1. hexagonal Fe<sub>2</sub>Mo [P6<sub>3</sub>/mmc], (11-20) biaxial strain, ε<sub>∥</sub> = +1.5%, ε<sub>⊥</sub> = 0: MS2 D(E) averaged from about 0.4 eV below to about 0.4 eV above E<sub>F</sub> 1.011 states/eV per atom, spin polarization around the Fermi energy -0.26 %, max. atomic spin moment m<sub>s</sub> 1.609 Bohr magnetons
2. monoclinic Pb<sub>2</sub>NbN<sub>3</sub> [C2/c]: DFT (PBEsol) electron effective mass m* 0.64 mₑ
3. Nb10PdPt [C2/m]: PET-OMAD-S (machine-learned potential) lowest zone-center optical phonon frequency (negative if imaginary) -71.59 cm-1
4. Ba2ZnWO6 [Fm-3m]: DFT (PBEsol) electron effective mass m* 1.44 mₑ
5. tetragonal Lu<sub>2</sub>NBi [P4/nmm]: DFT (PBEsol) V/N 21.2 Å³ per atom
6. tetragonal GaAl<sub>4</sub>N<sub>5</sub> [I4/m], -4.5% uniaxial deformation along [100], cell otherwise fixed: mTASK calculated lowest direct band-gap energy E<sub>dir</sub> 6.098 eV
7. monoclinic Ag<sub>2</sub>CdSnSTe<sub>3</sub> [Cm], 50% unlike-species pairs, Cm ordering: r2SCAN meta-GGA formation energy per atom -0.30 eV atom⁻¹
8. orthorhombic Ta<sub>3</sub>Nb<sub>2</sub>C<sub>5</sub> [Immm]: r2SCAN+SOC D(E) averaged from about 0.2 eV below to about 0.2 eV above E<sub>F</sub> 0.320 states/eV per atom
9. cubic Zr<sub>6</sub>HgZn [Pm-3]: r2SCAN meta-GGA density 7.946 g cm⁻³, average nearest-neighbor distance ⟨d<sub>NN</sub>⟩ 2.836 Å, unit cell dimension a 5.539 Å, mean Hg-site bond distance (CN = 12) 3.101 Å
10. hexagonal W<sub>3</sub>MoSe<sub>8</sub> [P-6m2]: PBEsol+DMFT largest lasting magnetic moment of any d shell in the paramagnetic regime 0.036 Bohr magnetons, largest instantaneous d-electron local moment 1.755 Bohr magnetons
11. orthorhombic Pb<sub>2</sub>Sn<sub>2</sub>S<sub>3</sub>Te [Pmm2], -3.6% uniaxial deformation along [100], cell otherwise fixed: BEEF-vdW ΔE vs. the undeformed cell 9.273 meV atom⁻¹, uniaxial stress (tension positive) -2.809 GPa
12. VO2 [Pa-3], on the lattice of SnO2: DFT-LDA D(E) averaged from about 0.4 eV below to about 0.4 eV above E<sub>F</sub> 0.741 states/eV per atom, spin polarization around the Fermi energy 99.51 %, max. atomic spin moment m<sub>s</sub> 1.233 Bohr magnetons
13. tetragonal IrPtNi<sub>3</sub>Al<sub>5</sub> [P4mm], biaxial ε<sub>∥</sub> = +2.4%, (001) plane: HSE12 D(E) averaged from about 0.2 eV below to about 0.2 eV above E<sub>F</sub> 0.183 states/eV per atom
14. SnBi2HfO6 [R3]: mBJ hole eff. mass (directional harmonic avg.) 0.917 mₑ
15. NaKMg2BiSb [Aem2]: evGW0@PBEsol calculated lowest direct band-gap energy E<sub>dir</sub> 0.940 eV
16. monoclinic SrMg<sub>3</sub>SiN<sub>4</sub> [Cm]: r2SCAN meta-GGA V/N 12.5 Å³ per atom; vs experimental value: SrMg3SiN4 (I41/a): volume = 12.40 Å³/atom (293 K, diffraction)
17. alpha-germanium selenide: r2SCAN meta-GGA hole eff. mass (directional harmonic avg.) 1.156 mₑ
18. rhombohedral SrLa<sub>2</sub>SnO<sub>6</sub> [R-3]: r2SCAN meta-GGA V/N 15.7 Å³ per atom
19. tetragonal V<sub>4</sub>GaSi [P4/mmm]: DFT (PBEsol) power reflection coefficient at 589 nm 51.72 %, 589 nm refractive index 3.878, extinction coefficient κ (λ = 589 nm) 2.887, 193 nm refractive index 1.918, extinction coefficient κ (λ = 193 nm) 2.079
20. triclinic C<sub>20</sub>H<sub>10</sub>N<sub>2</sub> [P-1]: PET-OMat-S+D3(BJ) (machine-learned potential) (remark: without LO-TO splitting) highest-frequency Γ mode without LO–TO splitting 3165 cm-1
21. cubic ZrCd<sub>3</sub> [Pm-3m]: r2SCAN meta-GGA density 8.394 g cm⁻³, average nearest-neighbor distance ⟨d<sub>NN</sub>⟩ 3.106 Å, unit cell dimension a 4.393 Å, mean Zr-site bond distance (CN = 12) 3.106 Å
22. D019 WCo<sub>3</sub>, biaxial ε<sub>∥</sub> = +1.2%, (0001) plane: MS-PBEl D(E) averaged from about 0.2 eV below to about 0.2 eV above E<sub>F</sub> 0.651 states/eV per atom, spin polarization around the Fermi energy 5.07 %, max. atomic spin moment m<sub>s</sub> 0.484 Bohr magnetons
23. TiTa4Fe5 [P4/mmm], -1.2% biaxial strain in the (001) plane: mBEEF (remark: doubtful) net magnetization 0.41 μB per atom
24. orthorhombic ZrNiGe [Pnma], uniaxially strained by +1% along [010]: r2SCAN meta-GGA V/N 15.6 Å³ per atom
25. Sb3AsS3 [R-3m]: rev-vdW-DF2 D(E) averaged from about 0.4 eV below to about 0.4 eV above E<sub>F</sub> 0.118 states/eV per atom
26. monoclinic Hf<sub>2</sub>VS<sub>2</sub>Se<sub>4</sub> [Cm], biaxial ε<sub>∥</sub> = -1%, (001) plane: rev-vdW-DF2 V/N 21.9 Å³ per atom
27. orthorhombic CaCo<sub>2</sub>O<sub>3</sub> [Cmmm]: MACE-MPA-0 (machine-learned potential) V/N 12.6 Å³ per atom
28. Ag2MnSeO6 [R3], spins parallel: BLYP V/N 13.2 Å³ per atom
29. chalcopyrite-type CuPN<sub>2</sub>, biaxial ε<sub>∥</sub> = -0.8%, (100) plane: DD-PBE0 calculated lowest direct band-gap energy E<sub>dir</sub> 3.544 eV
30. cubic Cs<sub>3</sub>VTe<sub>4</sub> [I-43m]: PET-OMAD-S (machine-learned potential) V/N 45.2 Å³ per atom
31. monoclinic LuHfTi<sub>2</sub>N<sub>4</sub> [P2/m]: PET-OMat-S (machine-learned potential) isotropic shear modulus μ (Hill approximation) 154.3 GPa, Hill-averaged Young's modulus 379.1 GPa, Poisson's ratio ν<sub>H</sub> in the Hill approximation 0.228, polycrystalline longitudinal elastic wave velocity v<sub>l</sub> 6.779 km/s, shear sound speed (polycrystalline) 4.022 km/s, Debye temperature from elastic constants 596.4 K
32. tetragonal Y<sub>2</sub>PtZn [P4/mmm]: SevenNet-l3i5 (machine-learned potential) bulk modulus B 83 GPa